Bi2Ge2S2Te3 [Cm, monoclinic] / LDA (remark: doubtful: it includes the strain energy of another functional's geometry) / enthalpy of formation: -0.17 eV/atom
alpha-O5V2(010) surface [Pmmn, orthorhombic], 11.5 Å slab / PBEsol / electron affinity (EA): 5.49 eV [experiment: O5V2 (Pmmn): electron affinity = 6.46 eV]
Au3W [Fm-3m, cubic] / TPSS / cell volume per atom: 17.0 Å3/atom
ordered In0.5Ga0.5 [Pm-3m, cubic], zinc substitutional on gallium, 1 out of 16 / PBEsol / a: 3.525 Å / mean dopant-site bond length (CN = 8): 2.990 Å / volume change per atom: -0.442 %
zinc-blende CdTe [F-43m, cubic], aluminum substitutional on cadmium, 1 out of 16 / rev-vdW-DF2 / theoretical largest energy gap near the Fermi level: 0.516 eV / theoretical energy separation between the highest filled and lowest empty states: 0.000 eV [experiment: undoped CdTe (F-43m): band gap = 1.44 eV]
Bi2GeTe4, nanosheet, biaxial strain ε∥ = +1% / PW91 / ionisation energy: 5.24 eV
ordered InAs0.8Sb0.2 [I-4m2, tetragonal] / PBEsol / cell volume per atom: 29.5 Å3/atom
Ga4SeS3 [P3m1], neutral S vacancy (site 2 of 3), under -2.4% of biaxial strain in the (0001) plane, 32-atom cell, from the pure elements / PET-OMat-S+D3(BJ) (machine-learned potential) / E_form: 2.92 eV
rutile-type IrO2, neutral oxygen interstitial, 24-atom simulation cell, Ir-rich chemical potentials / SevenNet-0 (machine-learned potential) / E_form: 3.32 eV
GeSi11 [Pmm2, orthorhombic], neutral hydrogen at an interstitial site, 24-atom supercell / HSE06 (remark: doubtful) / total spin magnetic moment of the cell: 0.000 μB / largest local spin magnetic moment μ_spin: 0.000 μB
AsGaInN [I2_12_12_1, orthorhombic] / PET-OMAD-S (machine-learned potential) / enthalpy of formation: -0.13 eV/atom
ordered Zr0.5Ti0.5H2 [C2/m, monoclinic], neutral carbon at an interstitial site, 24-atom supercell / r2SCAN / maximum host-atom displacement: 0.162 Å